NaCa3Nb4O12 in Pm was studied in DFT (r2SCAN), where its bulk modulus equals 171 GPa.
Ag2Hg3Ge3S6 in I-4m2, No. 119 was studied in r2SCAN+rVV10, where its bulk modulus equals 34 GPa.
Within DFT (PBEsol), Li2HfPt3Be12 in Imm2, No. 44 is found to have a bulk modulus of 152 GPa.
Na3AgCu4O8 in P2/m was studied in r2SCAN+U, where its bulk modulus equals 80 GPa.
PaRuGe in Pnma, No. 62 was studied in DFT (r2SCAN), where its bulk modulus equals 149 GPa.
copper(I) perrhenate in I-4, No. 82 was studied in r2SCAN+U, where its bulk modulus equals 2 GPa. Experiment gives CuReO4 (I41cd) a bulk modulus of 26 GPa (295 K, synchrotron X-ray diffraction in a diamond anvil cell with helium).
Within DFT (r2SCAN), Ag2Au4Bi in Cmcm, No. 63 is found to have a bulk modulus of 95 GPa.
Mg3AsP in P3m1, No. 156 was studied in r2SCAN+rVV10, where its bulk modulus equals 63 GPa.
Sr2AgCuO4 in C2/m, No. 12 was studied in r2SCAN+U, where its bulk modulus equals 93 GPa.
Li3MgGeP3 in Cc, No. 9 was studied in DFT (r2SCAN), where its bulk modulus equals 50 GPa.
Lu7SbSe7 in F-43m, No. 216 was studied in DFT (r2SCAN), where its bulk modulus equals 74 GPa.
Within r2SCAN+D4, Zr2Al4C5 in R-3m, No. 166 is found to have a bulk modulus of 196 GPa.
Within DFT (PBEsol), Ti4VMo3C8 in R-3m is found to have a bulk modulus of 313 GPa.
Within r2SCAN+rVV10, gold(I) sulfide in Pn-3m, No. 224 is found to have a bulk modulus of 83 GPa. Experiment gives it a bulk modulus of 16.4 GPa (cubic cuprite-type, powder, 300 K, diamond-anvil cell synchrotron XRD).
BaW6Br3Cl11 in R3, No. 146 was studied in DFT (r2SCAN), where its bulk modulus equals 6 GPa.
CsKAs in P63/mmc, No. 194 was studied in r2SCAN+rVV10, where its bulk modulus equals 19 GPa.
SrCdO2 in Fd-3m, No. 227 was studied in DFT (r2SCAN), where its bulk modulus equals 116 GPa.
Within DFT (r2SCAN), LiNbZn6 in Fm-3m is found to have a bulk modulus of 98 GPa.
Within DFT (r2SCAN), Y4Pt4O13 in Imm2, No. 44 is found to have a bulk modulus of 194 GPa.
Within DFT (PBEsol), CsBa5Ta4Nb2O18 in Pmmm, No. 47 is found to have a bulk modulus of 192 GPa.
Within DFT (r2SCAN), ZnGaO(BO3) in Pnma, No. 62 is found to have a bulk modulus of 174 GPa.
Within DFT (r2SCAN), KBa2CrNbReO9 in P63mc is found to have a bulk modulus of 139 GPa.
Ba6Pb10Zr5O16S10 in I4/mmm, No. 139 was studied in DFT (r2SCAN), where its bulk modulus equals 85 GPa.
Cu3AsS3 in P213, No. 198 was studied in DFT (r2SCAN), where its bulk modulus equals 59 GPa.
Sc4Ru3Al in Im-3m was studied in DFT (r2SCAN), where its bulk modulus equals 134 GPa.
Within r2SCAN+rVV10, PtBi3 in Im-3, No. 204 is found to have a bulk modulus of 77 GPa.
Sc7B8O3 in P-3m1, No. 164 was studied in DFT (r2SCAN), where its bulk modulus equals 190 GPa.
BiGaTe in R-3m, No. 166 was studied in r2SCAN+rVV10, where its bulk modulus equals 24 GPa.
MoSi2CN3 in R3m was studied in DFT (r2SCAN), where its bulk modulus equals 99 GPa.
MgAl3 in Pm-3m was studied in DFT (r2SCAN), where its bulk modulus equals 75 GPa.
Within DFT (r2SCAN), Ti3V2O6 in C2/m, No. 12 is found to have a bulk modulus of 179 GPa.
Within DFT (r2SCAN), LaAsSe in Pnma is found to have a bulk modulus of 68 GPa.